{"formula": "ordered Na1.5Li0.5ZnS2", "sg": "Imm2", "case": "ε_[100] = +0.8%, uniaxial", "xc": "PBE", "volume [Å³ per atom]": 20.9}
{"formula": "Al2GaSb3", "sg": "I-4m2", "xc": "PBE", "hole mass (harmonic mean over directions) [m_e]": 0.109, "shear modulus (Hill average) [GPa]": 29.44, "Young's modulus (Hill average) [GPa]": 73.17, "elastic constant C11 [GPa]": 91.68, "elastic constant C12 [GPa]": 17.26}
{"formula": "ScVB4", "sg": "Pmmm", "xc": "MACE-MPA-0 (machine-learned potential)", "lowest optical phonon at the zone centre (negative if imaginary) [cm⁻¹]": 219.4}
{"formula": "ordered Mg0.25Cd0.75", "sg": "P-6m2", "xc": "RPBE", "density of states within about 0.2 eV of the Fermi level [states/eV per atom]": 0.368, "shear modulus (Hill average) [GPa]": 10.80, "Young's modulus (Hill average) [GPa]": 29.58, "elastic constant C11 [GPa]": 47.69, "elastic constant C12 [GPa]": 26.74, "elastic constant C13 [GPa]": 33.67, "lab value": "Mg0.25Cd0.75 (P63/mmc): shear modulus 11 GPa (Voigt average from measured stiffnesses)"}
{"formula": "Ni6Pd", "sg": "Immm", "case": "under biaxial strain of +0.8% in the (010) plane", "xc": "PBEsol", "volume [Å³ per atom]": 11.1}
{"formula": "wurtzite GaN", "sg": "P63mc", "case": "+3% biaxial strain in the (11-20) plane", "xc": "PBE+D3(BJ)", "energy relative to the unstrained cell [meV/atom]": 22.78, "mean in-plane stress, positive in tension [GPa]": 10.62}
{"formula": "HLiO", "sg": "P4/nmm", "case": "under biaxial strain of +1% in the (001) plane", "xc": "PBE+D3(BJ)", "lowest optical phonon at the zone centre (negative if imaginary) [cm⁻¹]": 289.3, "mean electronic relative permittivity": 2.372, "long-wavelength refractive index (mean over directions)": 1.540, "birefringence (extraordinary less ordinary index)": -0.040, "lab value": "unstrained HLiO (P4/nmm): refractive index 1.464 (at 589 nm)"}
{"formula": "ordered K0.5Na0.5GaTe2", "sg": "I422", "xc": "MACE-MPA-0 (machine-learned potential)", "volume [Å³ per atom]": 31.8}
{"formula": "HfC", "sg": "P3m1", "xc": "optB88-vdW", "volume [Å³ per atom]": 14.5}
{"formula": "orthorhombic PdS2", "sg": "Pbca", "case": "under biaxial strain of -1.5% in the (001) plane", "xc": "rev-vdW-DF2", "remark": "doubtful: the gap is so narrow that the bands may be crossed or inverted", "computed band gap [eV]": 0.10, "lab value": "unstrained PdS2 (Pbca): band gap 0.7 eV"}
{"formula": "rhombohedral IKO3", "sg": "R3m", "xc": "PBE+D3(BJ)", "mean electronic relative permittivity": 4.068, "long-wavelength refractive index (mean over directions)": 2.017, "birefringence (extraordinary less ordinary index)": -0.166, "lab value": "IKO3 (monoclinic): refractive index 1.832 (single crystal, at 589 nm, greatest principal value)"}
{"formula": "BiIn2SbTe4", "sg": "C2/m", "xc": "PBEsol", "remark": "without LO-TO splitting", "highest zone-center phonon [cm⁻¹]": 123}
{"formula": "Ni7Si4", "sg": "P-6m2", "case": "-0.5% biaxial strain in the (0001) plane", "xc": "PBEsol", "volume [Å³ per atom]": 11.1}
{"formula": "O5V2", "sg": "P-1", "xc": "PBE+D3(BJ)", "density [g/cm³]": 3.246, "mean distance to the nearest neighbour [Å]": 1.673, "lattice constant a [Å]": 4.399, "lattice constant b [Å]": 6.558, "lattice constant c [Å]": 6.665, "shortest distance from V to another atom [Å]": 1.585, "lab value": "O5V2 (rhombic, Pmmn): density 3.357 g/cm³ (291 K)"}
{"formula": "O6Sc2TiY", "sg": "R32", "xc": "HSE06", "largest spin moment on one atom [μB]": 0.842}
{"formula": "ordered In0.5Al0.5P", "sg": "Ima2", "xc": "GFN1-xTB (tight binding)", "energy relative to the R3m order [meV/atom]": 1.342}
{"formula": "HgPbSeTe", "sg": "Pmm2", "xc": "PBEsol", "volume [Å³ per atom]": 36.6}
{"formula": "BiLi2NbO6", "sg": "R-3", "xc": "LDA (VWN)", "computed smallest direct gap [eV]": 1.738}
{"formula": "ordered W0.5Mo0.5S1.75Se0.25", "sg": "Cm", "xc": "PBE+D3(BJ)", "computed smallest direct gap [eV]": 1.482}
{"formula": "NbFeSb", "sg": "F-43m", "case": "+4.5% uniaxial strain along [001]", "xc": "PBEsol", "computed smallest direct gap [eV]": 1.030}
{"formula": "HfN3NbZr", "sg": "Imm2", "case": "under biaxial strain of +0.8% in the (001) plane", "xc": "rev-vdW-DF2", "volume [Å³ per atom]": 11.5}
{"formula": "ordered Sn0.5Si0.5O2", "sg": "I41md", "xc": "HSE06@PBE", "computed band gap [eV]": 3.96}
{"formula": "FePt3", "sg": "C2/m", "xc": "WC", "magnetic moment [μB per atom]": 0.94, "lab value": "Fe0.25Pt0.75 (alloy, Fm-3m): saturation moment per atom 0.94 μB (4.2 K, magnetization)"}
{"formula": "Al2GaN3", "sg": "Cm", "case": "under biaxial strain of -0.75% in the (010) plane", "xc": "PBEsol", "lattice constant a [Å]": 11.40, "lattice constant b [Å]": 3.152, "lattice constant c [Å]": 7.364, "density [g/cm³]": 4.305, "mean distance to the nearest neighbour [Å]": 1.893, "shortest distance from Al to its first shell of neighbours [Å]": 1.882}
{"formula": "ordered HfGe0.5Si0.5O4", "sg": "Cmm2", "xc": "PET-OMat-S (machine-learned potential)", "lowest optical phonon at the zone centre (negative if imaginary) [cm⁻¹]": 76.81}
{"formula": "LiMnSnO4", "sg": "Pmc21", "case": "spins ferromagnetic", "xc": "PBEsol", "computed band gap [eV]": 0.24}
{"formula": "ordered WVGe1.5Si2.5", "sg": "Pm", "xc": "SevenNet-0 (machine-learned potential)", "bulk modulus [GPa]": 188}
{"formula": "Bi2GeSe2Te2", "sg": "I-4m2", "case": "external pressure of 4 GPa", "xc": "PBE", "change in volume [%]": -7.642}
{"formula": "CdAgPO4", "sg": "Cmcm", "xc": "PBE", "volume [Å³ per atom]": 13.0}
{"formula": "CrOsO6", "sg": "P4/mbm", "case": "-1% biaxial strain in the (001) plane", "xc": "PBEsol", "density of states within about 0.4 eV of the Fermi level [states/eV per atom]": 0.446, "energy relative to the unstrained cell [meV/atom]": 2.301, "mean in-plane stress, positive in tension [GPa]": -2.719}
{"formula": "AgMo", "sg": "Cmmm", "xc": "LDA", "formation energy [eV per atom]": 0.44}
{"formula": "BiPSnZn", "sg": "I212121", "xc": "MACE-MPA-0+D3(BJ) (machine-learned potential)", "remark": "doubtful: it relaxed to a cell whose proportions differ from the given one's by over 8%", "bulk modulus [GPa]": 57}